With DFT-PBEsol, we obtain for LiBaGaP2 (I-4m2) (-1% uniaxial strain along [001]) a volume of 20.5 Å³/atom.

Calculations on Cu₂PI (P3m1) with PBE+D3(BJ) yield a volume of 21.3 Å³/atom.

Calculations on w-BN (P6₃mc) with DFT (LDA) yield a volume of 5.7 Å³/atom. In experiments on BN (F-43m), the volume is 5.91 Å³/atom (diffraction).

Calculations on TiNbGe₂Si₂ (C2) (-1.6% (100) biaxial strain) with DFT-PBE yield a volume of 15.0 Å³/atom.

Calculations on LiOH (Cmcm) with PBE+D3(BJ) yield a volume of 7.4 Å³/atom. When LiOH (P4/nmm) is measured, the volume is 9.08 Å³/atom (diffraction).

With PW91, we obtain for IrNiCu₄Ga₄ (P4mm) a volume of 13.5 Å³/atom.

Calculations on HfSnGe₂O₈ (Cmm2) (+1.2% (010) biaxial strain) with DFT-PBEsol yield a volume of 11.1 Å³/atom.

With DFT-PBE, we obtain for WMoN2 (P-3m1) (remark: doubtful: the cells may differ in a second way, such as a distortion that only some of them made, so their differences needn't come from the stated change) a volume of 10.1 Å³/atom.

Calculations on ordered W₀.₅Mo₀.₅O₃ (Pmm2) (-1.2% (001) biaxial strain) with DFT-PBE yield a volume of 14.3 Å³/atom.

With DFT-PBE, we obtain for PbCdTe2 (Pmn21) a volume of 34.8 Å³/atom.

With SevenNet-0 (machine-learned potential), we obtain for InGaScAs₃ (P3m1) a volume of 27.4 Å³/atom.

With DFT-PBE, we obtain for Mg₄As₂S (P6̄m2) (ordered, space group P6̄m2, 50% unlike pairs) a volume of 27.5 Å³/atom.

With PET-OMat-S (machine-learned potential), we obtain for MnFe₃B₄ (Pm) (-1% (001) biaxial strain) a volume of 8.0 Å³/atom.

With MACE-MPA-0 (machine-learned potential), we obtain for ZrSiO4 (R-3m) a volume of 9.7 Å³/atom. Experimentally, ZrSiO4 (I41/amd) has a volume of 10.90 Å³/atom (diffraction).

Calculations on In₂GaAlO₆ (R3) (+0.5% (112̄0) biaxial strain) with DFT-PBEsol yield a volume of 11.0 Å³/atom.

With DFT-PBEsol, we obtain for CuNi₄GaSe₈ (F4̄3m) (+1.5% (110) biaxial strain) a volume of 18.6 Å³/atom.

Calculations on ordered Hf₀.₅Ti₀.₅N (P4/mmm) (-1.5% (001) biaxial strain) with LAK yield a volume of 10.6 Å³/atom.

With EAM (force field), we obtain for B2 TiPt (Pm3̄m) a volume of 16.7 Å³/atom. In the lab, it shows a volume of 16.26 Å³/atom (diffraction).

Calculations on ordered W₀.₂₅Mo₀.₇₅O₃ (Pm) with rev-vdW-DF2 yield a volume of 12.7 Å³/atom.

With rigid-ion Morse (force field), we obtain for GeSi3O8 (P3) (+2% biaxial strain in the (10-10) plane) a volume of 18.1 Å³/atom.

With DFT-PBE, we obtain for Pb₂ZnS₂Te (I4mm) (under an applied pressure of 1.5 GPa) a volume of 28.0 Å³/atom.

Calculations on Pd₂CrNiO₄ (P2/m) with SevenNet-0 (machine-learned potential) yield a volume of 12.0 Å³/atom.

Calculations on perovskite LaLuO₃ (+1.6% (010) biaxial strain) with MACE-MPA-0 (machine-learned potential) yield a volume of 14.9 Å³/atom.

Calculations on K3VO4 (I-42m) (at 4 GPa) with PET-OMat-S (machine-learned potential) yield a volume of 19.1 Å³/atom. In experiments on K3VO4 (I-42m) at ambient pressure, the volume is 17.82 Å³/atom (diffraction).